At the GGA-PBE level, Ag6SiMoO8 in R3 (remark: without LO-TO splitting) shows a top optical phonon of 854 cm-1.
At the Tersoff (force field) level, rhombohedral GeSi₃ in #160 (remark: without LO-TO splitting) shows a top optical phonon of 518 cm-1. Measurements on Si0.75Ge0.25 (diamond-type random alloy, Fd-3m) find a highest zone-centre phonon of 502 cm⁻¹ (film, 300 K, Raman scattering).